At the GGA-PBE level, AgAuZn6 (#166) (at p = 7.5 GPa) shows a lattice constant a of 4.344 Å, a lattice constant c of 21.35 Å, a density of 9.954 g/cm³, a mean distance to the nearest neighbour of 2.649 Å, a shortest distance from Zn to its first shell of neighbours of 2.638 Å and a longest distance from Zn to its first shell of neighbours of 3.097 Å.
According to rev-vdW-DF2, ordered MoS0.5Se1.5 (#156) has a theoretical band gap of 0.64 eV.
At the GGA-PBEsol level, Sc2AgCuCl8 (P-4) (+4.5% biaxial strain in the (110) plane) shows a volume of 28.9 Å³/atom.
At the GGA-PBEsol level, ordered Hf0.5Zr0.5N (#123) shows a density of 10.69 g/cm³, a mean distance to the nearest neighbour of 2.260 Å, a lattice constant a of 3.196 Å, a lattice constant c of 4.527 Å and a mean distance from the Zr site to its 6 nearest neighbours of 2.261 Å.
At the r2SCAN+rVV10 level, 4H-silicon carbide (#186) (remark: doubtful: it includes the strain energy of another functional's geometry) shows an energy relative to the R3m structure of -0.49 meV/atom.
According to PET-OMat-S (machine-learned potential), Al2NP (#164) has a formation energy of -0.28 eV/atom.
According to GGA-PBEsol, KSrHfBiO6 (P4/nmm) has a formation energy of -2.32 eV/atom.
In experiments on SiO2 (phase not stated), the band gap is 9.0 eV (indirect). According to GLLB-SC, silica (SiO2) (#5) has a theoretical band gap of 10.31 eV.
At the r²SCAN level, BaO6Pt2Sr (#187) (at p = 7.5 GPa) shows a theoretical band gap of 2.01 eV.
According to GGA-PBEsol, Ge9Si (I-4m2) (+3.6% shear strain between [001] and [100]) (remark: without LO-TO splitting) has a highest zone-center phonon of 391 cm-1.
At the PBE0@PBE level, Bi2O6PbSn (#155) shows a theoretical smallest direct gap of 2.387 eV.
According to vdW-DF-cx, Al4NiRu (#166) (remark: doubtful: it includes the strain energy of another functional's geometry) has a formation energy of -0.35 eV/atom.
When BBe2CsF2O3 (R32) at ambient pressure is measured, the volume is 13.58 Å³/atom (293 K, diffraction). According to LAK, BBe2CsF2O3 (#155) (at p = 5 GPa) has a volume of 12.3 Å³/atom.
At the r²SCAN level, AlGa5P6 (#8) (remark: doubtful) shows an electron effective mass of 0.35 m_e.
According to GGA-PBE, 2H-YCuO2 (P63/mmc) (at 3 GPa) has a change in volume of -2.489 %.
At the revTPSS level, O6PbSrTi2 (#123) (-0.75% (001) biaxial strain) shows an energy relative to the unstrained cell of 1.892 meV/atom and a mean in-plane stress, positive in tension of -2.856 GPa.
At the GGA-PBE level, c-boron arsenide (-2.4% biaxial strain in (001), no Poisson relaxation) shows an energy relative to the unstrained cell of 17.82 meV/atom and a mean in-plane stress, positive in tension of -8.849 GPa.
In experiments on unstrained Fe3Pt (Cu3Au (L1_2) type, ordered, Pm-3m), the saturation moment per atom is 2.2 μB (extrapolated to 0 K, magnetization). According to GGA-PBEsol, L12-ordered Fe3Pt (-1% (001) biaxial strain) has a magnetic moment of 2.09 μB/atom.
In experiments on RuZr (Pm-3m), the formation enthalpy is -0.712 eV/atom (calorimetry). At the LAK level, B2 RuZr (Pm-3m) shows a formation energy of -0.77 eV/atom.
According to WC, WMoO6 (P21) (+2.4% biaxial strain in the (001) plane, other dimensions held) has an energy relative to the unstrained cell of 6.291 meV/atom and a mean in-plane stress, positive in tension of 2.398 GPa.
According to SevenNet-l3i5 (machine-learned potential), lutetium stannate (Lu2Sn2O7) (#12) has a lowest optical phonon at the zone centre (negative if imaginary) of -58.20 cm⁻¹.
According to vdW-DF-C09, ordered Mg0.5Cd0.5Te (#156) has a lowest optical phonon at the zone centre (negative if imaginary) of 23.07 cm⁻¹.
According to vdW-DF-cx, TiSn3S3Se5 (P3m1) (remark: doubtful: the gap is so narrow that the bands may be inverted) has a hole mass (harmonic mean over directions) of 0.764 m_e.
According to LDA, ordered Ge0.5Si0.5O2 (#187) has a lattice constant a of 5.394 Å, a lattice constant c of 8.804 Å, a density of 2.466 g/cm³ and a mean distance to the nearest neighbour of 1.624 Å.